r2SCAN predicts that the (11-20) surface plane of trigonal InGaNAs (P3m1, No. 156) (3.7 Å thick film) has an electron affinity (EA) of 3.8 eV. PBEsol predicts that the (11-20) surface plane of rhombohedral Ti2CN (R-3m, No. 166) (7.5 Å thick film) has a surface energy of 3.4 J m-2. revPBE gives the (10-10) surface plane of lonsdaleite (C) (13.1 Å slab, dangling bonds saturated with H) a theoretical E_gap of 1.9 eV. In the lab, bulk C (phase not stated) shows a band gap of 5.2 eV. WC predicts that diamond cubic Si has an average volume per atom of 20 Å^3/atom. In the lab, it shows a volume of 20.02 Å³/atom (diffraction). SevenNet-l3i5 (machine-learned potential) gives monoclinic HfVO4 (P2_1/m, No. 11) a bulk modulus B of 106 GPa. GLLB-SC gives trigonal Hf3SeS5 (P31m, No. 157) a theoretical E_gap of 1.6 eV. In the lab, Hf3SeS5 (alloy, P-3m1) shows a band gap of 1.73 eV (300 K, optical absorption edge). PBE gives the (001) surface plane of tetragonal Nb4N5 (I4/m, No. 87) (4.3 Å thick film) a mean nearest-neighbor separation of 2.093 Å, a height difference between the highest and lowest nuclei in the film of 2.598 Å and a shortest interatomic contact of 2.077 Å. r2SCAN+D3(BJ) predicts that P substituting for S in 2H-WSSe (P63mc) (1 in 8) has a unit-cell parameter a of 3.247 Å, a lattice constant c of 12.53 Å, an average of the 3 shortest interatomic distances from the doping site of 2.403 Å and a relative change in volume per atom of -0.563 %. PBEsol predicts that B1 ZrN has a density of states N(E) averaged over approximately EF ± 0.2 eV of 0.329 states/eV per atom and an average band velocity magnitude at EF of 10.30 10⁵ m/s. PBEsol predicts that monoclinic PtSeS (P2_1/c, No. 14) has an average distance from Pt to its 4 nearest neighbors of 2.364 Å. rev-vdW-DF2 predicts that orthorhombic WTe2 (Pmn2_1, No. 31) has a density of states N(E) averaged over approximately EF ± 0.4 eV of 0.272 states/eV per atom. PBE gives the (110) surface plane of tetragonal FeCo2Pd (P4mm, No. 99) (3.7 Å thick film) a WF of 4.7 eV. r2SCAN+D3(BJ) gives a neutral S vacancy (site 3 of 3) in Mo2S3Te (P3m1) (24-atom cell) a mean outward relaxation of the nearest neighbours around the defect of -0.030 Å and a maximum host-atom displacement Δr_max of 0.039 Å. MACE-MPA-0 (machine-learned potential) predicts that monoclinic In4ScAlN6 (Cm, No. 8) has a bulk modulus B of 121 GPa. PBEsol gives tetragonal YSc3InN5 (I4mm, No. 107) a theoretical gap between the highest occupied and lowest unoccupied levels of 0.096 eV. PBE gives the (001) surface of NaBiO2 (C2/c) (9.6 Å film) an E_vac − E_VBM of 4.5 eV.